Task: estimate the DFT-HSE06 result for ZnCa (P4/mmm) (on the lattice of EuZn).
Answer: N(E) within ~0.4 eV of EF 0.602 states/eV per atom and frequency of the highest optical mode at Γ in the computed cell 152.0 cm⁻¹

Task: estimate the DFT-PBEsol result for SrB2PtO6 (R-3) (+2% biaxial strain in the (11-20) plane).
Answer: strain energy 5.416 meV/atom and half-trace of the in-plane stress tensor (compression negative) 3.753 GPa

Task: estimate the DFT-PBEsol result for Tl2MgCaBr6 (R-3).
Answer: volume 31.1 Å³/atom

Q: What does r2SCAN+D3(BJ)-ATM give for GaLuO3 (R32)?
A: The calculated bandgap is 3.72 eV.

Task: estimate the HSE06+BSE result for Ba3SrNb2O9 (P-3m1) (+2.4% biaxial strain in the (0001) plane, other dimensions held).
Answer: binding energy of the lowest Q = 0 exciton 0.742 eV, EX (lowest bright state) 3.807 eV and index of refraction at 589 nm (excitons included) 2.192

Q: What does r2SCAN+SOC give for YLa2Ag (I-4m2) (on the lattice of MgLa2Y)?
A: The Fermi-surface average of vF is 2.326 10⁵ m/s.

When MgSe (zinc blende, F-43m) is measured, the band gap is 4.05 eV (300 K).
Task: estimate the DFT-HSE06 result for MgSe (P42/mnm).
Answer: calculated lowest direct band-gap energy E_dir 3.642 eV

Q: What does rev-vdW-DF2 give for BeSe (P-3m1)?
A: The volume is 18.4 Å³/atom.

Q: What does rMGGAC give for BaAgOH (P4/nmm)?
A: The N(E) within ~0.2 eV of EF is 0.047 states/eV per atom.

Task: estimate the MACE-MPA-0 (machine-learned potential) result for KBa2InBr6 (R3).
Answer: compression modulus 16 GPa

Q: What does sX-LDA give for Ag2InBS4 (I-4)?
A: The calculated bandgap is 1.93 eV.

Q: What does HSE06+BSE give for L-SbOF (Pnma)?
A: The index of refraction at 589 nm (excitons included) is 2.214.

Task: estimate the DFT-PBEsol result for La3KCs2Te6 (C2/m).
Answer: compression modulus 27 GPa

Task: estimate the DFT-HSE06 result for V2CGe (P63/mmc) (at 3 GPa).
Answer: N(E) within ~0.2 eV of EF 0.350 states/eV per atom

In experiments on HfSe2 (P-3m1), the smallest direct gap is 2.02 eV (1T, reflectivity).
Task: estimate the r2SCAN+D3(BJ) result for CdI2-type HfSe2.
Answer: calculated lowest direct band-gap energy E_dir 1.777 eV

Q: What does DFT-r2SCAN give for Bi4Se3O4 (Amm2) (-1.2% biaxial strain in the (010) plane)?
A: The frequency of the lowest Γ-point optical mode (negative values denote imaginary frequencies) is 16.69 cm⁻¹.

Task: estimate the DFT-HSE06 result for Mg3Hf2TiIr3Ga3 (Imm2).
Answer: D_calc 11.11 g cm⁻³, ⟨dNN⟩ 2.682 Å, cell parameter a 4.462 Å, unit-cell edge length b 13.37 Å, lattice parameter c 6.330 Å and Ti–neighbour distance averaged over the 8 closest atoms 2.660 Å

Experimentally, InAgTe2 (I-42d) has a band gap of 1.04 eV.
Task: estimate the DFT-HSE06 result for InAgTe2 (I-42m).
Answer: calculated bandgap 1.73 eV

Q: What does DFT (LDA) give for Ga2Ag2SeSTe2 (C2) (+0.5% biaxial strain in the (001) plane)?
A: The calculated bandgap is 0.42 eV.

Task: estimate the PET-OMat-S (machine-learned potential) result for RhCoMnHf (F-43m).
Answer: E_form -0.42 eV atom⁻¹

Q: What does rVV10 give for Ti2Cu3Ga (P4/mmm) (remark: doubtful)?
A: The N(E) within ~0.2 eV of EF is 0.775 states/eV per atom.

Q: What does DFT-PBEsol give for Ti2WAu (Ama2) (remark: without LO-TO splitting)?
A: The ω_max(Γ) is 350 cm⁻¹.

Task: estimate the GAM result for SnHgAgCuS4 (I-4) (remark: doubtful: the gap is so narrow that the bands may be crossed or inverted).
Answer: calculated bandgap 0.09 eV

Task: estimate the DFT-r2SCAN result for MgVO3 (Cmcm).
Answer: frequency of the lowest Γ-point optical mode (negative values denote imaginary frequencies) 92.38 cm⁻¹